DFT (LDA) gives a two-dimensional structure of Bi$_2$GeTe$_4$ (space group R-3m, No. 166) (2-layer slab) a calculated min. direct gap of 0.571 eV. Experimentally, bulk Bi2GeTe4 (R-3m) has a band gap of 0.2 eV. DFT-PBE gives the (11-20) surface of In$_2$P$_3$Tl (space group P3m1, No. 156) (4.2 Å slab) a calculated min. direct gap of 1.828 eV. DFT (r2SCAN) predicts that Ga substituting for Zn in CdZnSeTe (space group R3m) (1 in 7) (remark: doubtful: it includes the strain energy of another functional's geometry) has a substitution energy of 0.96 eV. DFT-PBE gives the (100) surface of CMo$_2$NTi$_2$ (space group I-4m2, No. 119) (6.4 Å slab) a work function φ of 3.96 eV.